revPBE gives α-Bi2O5Se a computed minimum direct energy gap of 3.09 eV.

optB86b-vdW predicts that Li2WO6Te [P2_1/c, no. 14] has a computed minimum direct energy gap of 3.46 eV.

As measured, TlS (TlS II, α-NaFeO2 type, R-3m) has an optical gap of 1.0 eV (298 K, high-pressure phase retained at ambient pressure, uncertainty 0.1 eV, optical absorption). G₀W₀@HSE06 gives TlSe-type TlS (geometry from r2SCAN plus rVV10 nonlocal correlation) a computed minimum direct energy gap of 1.94 eV.

B3LYP predicts that W2Na2O7 [Cmce, no. 64] has a computed minimum direct energy gap of 5.74 eV.

an optimally tuned hybrid with spin-orbit coupling predicts that Pb4V2O21Se6 [Fdd2, no. 43] (HSE06-optimized structure) has a computed minimum direct energy gap of 4.54 eV.

DD-r²SCANH with spin-orbit coupling predicts that BaAg2SnS4 [I222] (on the r2SCAN structure) has a computed minimum direct energy gap of 2.32 eV.

When AlCuS2 (I-42d) is measured, the band gap is 3.58 eV (single crystal, A exciton series limit, low temperature, exciton reflectivity). OFR2 gives chalcopyrite AlCuS2 a computed minimum direct energy gap of 1.93 eV.

B3LYP gives CuF [F-43m] a computed minimum direct energy gap of 0.79 eV.

When CaRbF3 (Pm-3m) is measured, the band gap is 10.9 eV. r²SCAN0 predicts that cubic CaRbF3 has a computed minimum direct energy gap of 10.13 eV.

an optimally tuned hybrid with spin-orbit coupling predicts that BaLa2In2Se7 [Pbam] (on the r2SCAN+rVV10 structure) has a computed minimum direct energy gap of 1.76 eV.

DFT-PBEsol gives V2Ba2Te2O11 [P2_1/m, no. 11] a computed minimum direct energy gap of 3.22 eV.

r²SCAN+rVV10 gives Bi2Ge3O9 [P63/m] a computed minimum direct energy gap of 3.64 eV.

B3LYP gives β-SeCl4 (remark: it relaxed far from the starting structure) a computed minimum direct energy gap of 4.63 eV.

As measured, TaYO4 (C2/c) has an optical gap of 5.0 eV (single crystal, absorption edge from Tauc plots of polarized transmittance). CAM-B3LYP gives M'-TaYO4 [P2/c, no. 13] (structure from r2SCAN relaxation) a computed minimum direct energy gap of 9.37 eV.

BLYP predicts that B1 BaTe has a computed minimum direct energy gap of 2.19 eV.

LC-ωPBE predicts that rhombohedral CsGeCl3 [R3m] (on the r2SCAN+rVV10 structure) has a computed minimum direct energy gap of 6.98 eV.

When RbCuZrS3 (Cmcm) is measured, the band gap is 1.44 eV (diffuse reflectance). DD-RSH-CAM with spin-orbit coupling gives RbCuZrS3 [Cmcm] (on the r2SCAN structure) a computed minimum direct energy gap of 1.96 eV.

PBE0 gives trippkeite CuAs2O4 a computed minimum direct energy gap of 4.42 eV.

Measurements on GaP (F-43m) find a smallest direct gap of 2.76 eV (300 K). r²SCAN0 predicts that GaP has a computed minimum direct energy gap of 3.82 eV.

Measurements on Ta4Na2O11 (R-3c) find a smallest direct gap of 4.5 eV (powder, UV-vis diffuse reflectance). an optimally tuned hybrid with spin-orbit coupling gives natrotantite (Ta4Na2O11) (structure from r2SCAN relaxation) a computed minimum direct energy gap of 5.74 eV.

HSEsol gives PbAg7P3S12 [P2_1/c, no. 14] (remark: it relaxed far from the starting structure) a computed minimum direct energy gap of 2.75 eV.

G₀W₀@PBE gives Ca5B3O9F [Cm, no. 8] (structure from r2SCAN relaxation) a computed minimum direct energy gap of 7.03 eV.

DFT-HSE06 gives CdNa2Ge2S6 [Cc, no. 9] a computed minimum direct energy gap of 3.48 eV.